{"compound": "wurtzite CdSe", "space_group": "P63mc", "method": "GGA-PBEsol", "volume [Å³ per atom]": 28.3, "observed": "volume = 28.05 Å³/atom (diffraction)"}
{"compound": "WSSe", "space_group": "P3m1", "method": "PBE+D3(BJ)", "volume [Å³ per atom]": 18.6}
{"compound": "alpha-SnS", "space_group": "Pnma", "method": "DFT-LDA", "volume [Å³ per atom]": 23.0, "observed": "volume = 24.54 Å³/atom (diffraction)"}
{"compound": "CrNiSe2", "space_group": "P-3m1", "system": "at p = 2.5 GPa", "method": "GGA-PBE", "volume [Å³ per atom]": 16.1}